DFT results

Na2ZnBr4 (Pnma), (121) surface / r²SCAN / surface energy 0.2 J/m2
Sr2LaO3 (Immm, No. 71) / r²SCAN / shear modulus 60 GPa / Young's modulus 152 GPa
stannite Cu2CdSiTe4 (I-42m, No. 121), temperature: 600, carriers: electrons, doping: 19 / r²SCAN / rate at which polar phonons scatter electrons in the pure crystal at 600 K 31.9 per ps / electrons' deformation potential 4.7 eV / electronic permittivity, as AMSET was given it 10.8 / static permittivity, as AMSET was given it 12.7 / polar phonon's effective energy 19 meV / longitudinal modulus, as AMSET was given it 85 GPa
wolframite-type MgMoO4 / HSE / calculated least direct gap 3.94 eV / calculated band gap with spin-orbit coupling 3.94 eV [measured: MgMoO4 (C2/m): optical gap 4.97 eV (the energy at which the edge's Urbach tails converge, from 100 to 500 K, by optical absorption, on a single crystal), band gap 4.97 eV (single crystal, optical absorption edge)]
Mn3Fe (P4/mmm) / r²SCAN / formation energy 0.0 eV/atom
MnGa2 (P4/mmm, No. 123) / r²SCAN / largest atomic moment 2.54 μB / magnetisation 0.00 T / size of the spin polarisation at Fermi level 0.00 % / lead of parallel spins over the best other order -30 meV per magnetic atom
carlfriesite (CaTe3O8) / Boltzmann equation in the hybrid HSE06 / share of the lattice thermal conductivity that is tunnelling between modes at 300 K by the Boltzmann equation in HSE06 9.15 % / ratio of the lattice thermal conductivity in HSE06 at 300 K in the best direction to that in the worst 2.3 / lattice thermal conductivity in HSE06 at 300 K in the worst direction 2.62 W/(m K) / mean width of the phonons, as a share of their frequency, in HSE06 at 300 K 1.7 % / mean lattice thermal conductivity at 300 K by the Boltzmann equation in HSE06 4.07 W/(m K)
CaPt (Cmcm, No. 63) / r²SCAN / volume 23 Å³/atom
ZrNi3Zn9 (C2/m, No. 12) / r²SCAN / resistivity at 300 K of a square wire 8 nm wide in r2SCAN, with any correction for spin-orbit coupling 42.7 μΩ cm / Drude lifetime of the electrons at 300 K in r2SCAN, with any correction for spin-orbit coupling 12.8 fs / phonon-limited resistivity at 77 K by Ziman's formula in r2SCAN, with any correction for spin-orbit coupling 5.01 μΩ cm / plasma energy in r2SCAN, with any correction for spin-orbit coupling 3.67 eV / rise of the phonon-limited resistivity with temperature at 300 K in r2SCAN, with any correction for spin-orbit coupling 0.354 % per K / ratio of the highest to the lowest resistivity by direction in r2SCAN, with any correction for spin-orbit coupling 1.28
ZrFe3Ge2 (P21/m, No. 11) / r²SCAN / bulk modulus 133 GPa
chalcopyrite ZnSnAs2 (I-42d), (100) surface / r²SCAN / surface energy 0.7 J/m2
InCr4Se8 (F-43m) / r²SCAN / density 5.32 g/cm³ / energy above competing phases -1 meV/atom / cohesive energy 3.59 eV/atom / states at Fermi level 0.61 per eV per atom
HfTaAlC (P-6m2, No. 187) / the Boltzmann equation for a metal (on r2SCAN's electron-phonon coupling, with PBEsol's spin-orbit correction) / mean free path of electrons at 300 K in r2SCAN, with any correction for spin-orbit coupling 8.4 nm / phonon-limited resistivity at 300 K 28.69 μΩ cm / resistivity at 300 K of a square wire 8 nm wide in r2SCAN, with any correction for spin-orbit coupling 44.7 μΩ cm / Drude lifetime of the electrons at 300 K in r2SCAN, with any correction for spin-orbit coupling 14.4 fs / ratio of the highest to the lowest resistivity by direction in r2SCAN, with any correction for spin-orbit coupling 1.50 / phonon-limited resistivity at 300 K along the best direction in r2SCAN, with any correction for spin-orbit coupling 25.49 μΩ cm
LiPF6·3H2O (P63mc, No. 186), (20-21) surface plane / r2SCAN+rVV10 / surface energy 0.3 J/m2
LuFe2Al10 (Cmcm, No. 63) / r²SCAN / width of the hyperbolic range of photon energy 0.00 eV / chroma C* 1 / lightness L* 82 / redness a* 1 / yellowness b* 0.0 / least plasma energy over polarisations 1.72 eV
CdZn4Te5 (P3m1) / r²SCAN / lattice thermal conductivity in its best direction at 300 K by the Boltzmann equation in r2SCAN 7.28 W/(m K)
Ni4SnAs3 (Imm2) / G0W0 from r2SCAN / lifetime of electrons at 2 eV by G0W0 6.7 fs / inelastic mean free path of electrons at 2 eV by G0W0 4.5 nm / inelastic mean free path of electrons at 5 eV by G0W0 2.11 nm / lifetime of holes at 2 eV by G0W0 5.6 fs / inelastic mean free path of holes at 2 eV by G0W0 0.5 nm
Lu2CdO4 (Fd-3m) / r2SCAN0 / static dielectric constant 12
YAl3Ge3 (P63/mmc) / r2SCAN, from the Fermi surface / mean plasma frequency 1.96 eV
NbCuGe (P4/nmm, No. 129) / r²SCAN / density 8.61 g/cm³ / energy above competing phases -6 meV/atom / cohesive energy 5.08 eV/atom / states at Fermi level 0.18 per eV per atom
ZrCoSi (Pnma, No. 62) / r2SCAN+DMFT at 600 K with a fixed double counting (remark: with mostly assumed scattering) / paramagnet's electronic thermal conductivity at 600 K by DMFT 12.1 W/(m K)
BaMg2S3 (Cmcm, No. 63) / r2SCAN+rVV10 / static dielectric constant 13
K2MgGeTe4 (I-42m, No. 121), element: K / r2SCAN+rVV10, harmonic / root-mean-square displacement of K along one axis at 298 K by r2SCAN 0.158 Å
cubic BSb, (110) surface plane / r²SCAN / ionization potential 4.8 eV
ordered Mg0.8Zn0.2Se (Cmc21, No. 36) / r2SCAN+rVV10 / volume 25 Å³/atom
LaSe2 (P21/c, No. 14) / r²SCAN / lattice thermal conductivity in its best direction at 300 K by the Boltzmann equation in r2SCAN 2.32 W/(m K)
TiMo(PO4)3 (R3c) / r²SCAN / volume 14 Å³/atom
Sc2Mg2Hf (I4/mmm, No. 139) / Ziman's formula (on r2SCAN's electron-phonon coupling, with PBEsol's spin-orbit correction) / rise of the phonon-limited resistivity with temperature at 300 K 0.359 % per K
BaAs (P-62m, No. 189) / r2SCAN, from the elastic constants / longitudinal sound speed of a polycrystal 3.51 km/s / shear sound speed of a polycrystal 1.92 km/s / Debye temperature from the elastic constants 192 K
Ag2ZnSiTe4 (I-42m) / r2SCAN+rVV10 / density 5.78 g/cm³ / energy above competing phases 34 meV/atom / cohesive energy 3.02 eV/atom
LaAu3Si2 (C2/m, No. 12) / r²SCAN / shear modulus 30 GPa / Young's modulus 82 GPa
BaZrN2 (P4/nmm, No. 129), start: r²SCAN, carriers: electrons / G0W0 from r2SCAN, with spin-orbit coupling where it matters, at 300 K / density-of-states mass of the electrons by G0W0 0.67 mₑ